First-principles data

## antiperovskite Ti$_{3}$AlC
DFT-PBEsol results
bulk elastic modulus: 163 GPa
measured: bulk modulus = 140.4 GPa (powder)

## HfCu4Zn in F-43m
DFT-PBEsol results
bulk elastic modulus: 157 GPa

## ordered W$_{0.5}$Mo$_{0.5}$Si in P$\bar{6}$m2
DFT-PBEsol results
bulk elastic modulus: 223 GPa

## Y2InAlN4 in P3m1
PET-OMAD-S (machine-learned potential) results
bulk elastic modulus: 124 GPa

## TiSiO$_{4}$ in F$\bar{4}$3m
DFT-PBEsol results
bulk elastic modulus: 117 GPa

## KSeO$_{4}$ in P$\bar{1}$
DFT-PBEsol results
bulk elastic modulus: 17 GPa

## Cs$_{4}$H$_{3}$Br in Pmmm
DFT (LDA) results
bulk elastic modulus: 13 GPa

## Mg3La3CuAu2Zn3 in Imm2
DFT-PBEsol results
bulk elastic modulus: 67 GPa